Formula  Symmetry  Case  Theory  Remark  Result  lab value
Zr2Ba3S7  I4/mmm, tetragonal  -2.4% (001) biaxial strain, out-of-plane dimension fixed  DFT (PBE)  -  harmonic average of the effective mass of holes over crystal directions 0.820 m0; strain energy per atom 15.98 meV per atom; average in-plane stress (tensile positive) -4.212 GPa  -
Pb2TiSnO6  P4/mmm  -  r2SCAN+rVV10  -  harmonic average of the effective mass of holes over crystal directions 0.510 m0  -
GaB7N6P2  Cm, monoclinic  at 1.5 GPa  PBE+D3(BJ)  -  harmonic average of the effective mass of holes over crystal directions 0.418 m0  -
NaSbF6  Fm-3m, cubic  +1.6% uniaxial strain parallel to [110]  r2SCAN meta-GGA  doubtful  harmonic average of the effective mass of holes over crystal directions 5.447 m0  -
W3MoS3Se5  P3m1  -  vdW-DF-cx  -  harmonic average of the effective mass of holes over crystal directions 1.021 m0  -
Al2Te3  R3, rhombohedral  -  GLLB-SC  -  harmonic average of the effective mass of holes over crystal directions 0.475 m0  -
SnCd2GeO6  R3, rhombohedral  +2.4% (0001) biaxial strain, out-of-plane dimension fixed  DFT (PBE)  doubtful  harmonic average of the effective mass of holes over crystal directions 3.087 m0; strain energy per atom 15.47 meV per atom  -
ZnCdMgSe3  P3m1, trigonal  -  DFT (PBEsol)  -  harmonic average of the effective mass of holes over crystal directions 0.276 m0; GH 17.66 GPa; modulus of elasticity (Hill average) 47.72 GPa; C11 80.58 GPa; C12 39.59 GPa  -
rutile TiO2  P4_2/mnm, tetragonal  +3.6% [110]/[001] shear strain  GFN1-xTB (tight binding)  -  harmonic average of the effective mass of holes over crystal directions 0.857 m0; strain energy per atom 3.848 meV per atom; shear stress component 3.704 GPa  unstrained TiO2 (anatase, I41/amd): hole mass 0.8 m_e
Zn2SSe  P3m1, trigonal  +2.25% (0001) biaxial strain, out-of-plane dimension fixed  DFT (PBEsol)  -  harmonic average of the effective mass of holes over crystal directions 0.310 m0; strain energy per atom 9.429 meV per atom; average in-plane stress (tensile positive) 3.442 GPa  -
W2Se3Te  -  two-dimensional (2D) nanosheet  WC  -  harmonic average of the effective mass of holes over crystal directions 0.460 m0  -
NaH2PO3Te  Cm, monoclinic  -  r2SCAN meta-GGA  doubtful  harmonic average of the effective mass of holes over crystal directions 1.142 m0  -
GeSc2Te4  -  sheet, +0.8% uniaxial strain along a shortest lattice vector  WC  -  harmonic average of the effective mass of holes over crystal directions 0.272 m0  -
Zn3Cd2Se4Te  Imm2, orthorhombic  +3% (001) biaxial strain, out-of-plane dimension fixed  revPBE  doubtful  harmonic average of the effective mass of holes over crystal directions 0.174 m0  -
PbCd2GeO6  R3, rhombohedral  -  LAK  -  harmonic average of the effective mass of holes over crystal directions 2.504 m0  -
Tl3SbS3  R3m, rhombohedral  -  DFT (PBEsol)  -  harmonic average of the effective mass of holes over crystal directions 0.336 m0  hole mass 0.196 m_e (light holes, 10 K, from exciton line shapes in wavelength-modulated reflection)